{"compound": "LiCaMgAlS4", "space_group": "Pc", "method": "r2SCAN", "static dielectric constant": 7.0}
{"compound": "HfSi2O6", "space_group": "C2/c", "method": "r2SCAN", "static dielectric constant": 7.1}
{"compound": "NaLuF4", "space_group": "P4/nbm", "method": "r2SCAN", "static dielectric constant": 8.7}
{"compound": "monoclinic Y2WO6", "method": "r2SCANh", "static dielectric constant": 19.2}
{"compound": "Ca2TiSnSi2O10", "space_group": "P-1", "method": "HSE06", "static dielectric constant": 15.2}
{"compound": "MnTiO4", "space_group": "Cmmm", "method": "r2SCAN+U, with PBEsol+U's ε∞", "static dielectric constant": 46.2}
{"compound": "Pb3SnGe4Te8", "space_group": "Cm", "method": "r2SCAN+rVV10", "static dielectric constant": 242.4}
{"compound": "Ta3V5O20", "space_group": "P1", "method": "r2SCAN+U", "static dielectric constant": 38.2}
{"compound": "In2AlN3", "space_group": "Cmc21", "method": "r2SCANh", "static dielectric constant": 10.5}
{"compound": "Na2Sn2Br3Cl3", "space_group": "R3", "method": "r2SCAN+rVV10", "static dielectric constant": 12.3}
{"compound": "Hf3ZrO8", "space_group": "P1", "method": "r2SCAN", "static dielectric constant": 18.3}
{"compound": "V2Mo3O14", "space_group": "P1", "method": "r2SCAN+U", "static dielectric constant": 41.4}
{"compound": "RaLa4Ti4O15", "space_group": "P-3c1", "method": "r2SCAN", "static dielectric constant": 99.4}
{"compound": "Ga2MoO6", "space_group": "P42/mnm", "method": "r2SCAN", "static dielectric constant": 48.7}
{"compound": "In4As3P", "space_group": "Pmm2", "method": "r2SCAN+rVV10", "static dielectric constant": 14.9}
{"compound": "wurtzite BAs", "space_group": "P63mc", "method": "HSEsol", "static dielectric constant": 8.9}
{"compound": "AlN", "space_group": "I-43d", "method": "r2SCAN", "static dielectric constant": 11.6, "experimental value": "AlN (P63mc): static permittivity 9 (approximate)"}
{"compound": "MgGa6Al5Nb3O24", "space_group": "Cm", "method": "r2SCAN", "static dielectric constant": 19.7}
{"compound": "SrMgCd2O4", "space_group": "Pmn2_1", "method": "r2SCAN", "static dielectric constant": 8.3}
{"compound": "LuBiS3", "space_group": "Pnma", "method": "r2SCANh", "static dielectric constant": 33.7}
{"compound": "CaSnTe2", "space_group": "Pm", "method": "r2SCAN+rVV10", "static dielectric constant": 230.7}
{"compound": "SrMnO3", "space_group": "Pm-3m", "method": "r2SCAN+U, with HSE06's ε∞", "static dielectric constant": 94.4, "experimental value": "static permittivity 110 (5 K, dielectric measurement at 1 MHz)"}
{"compound": "Sr4As2O", "space_group": "I4/mmm", "method": "r2SCANh", "static dielectric constant": 32.8}
{"compound": "Ca2Hf3O8", "space_group": "C2/m", "method": "PBE0", "static dielectric constant": 14.0}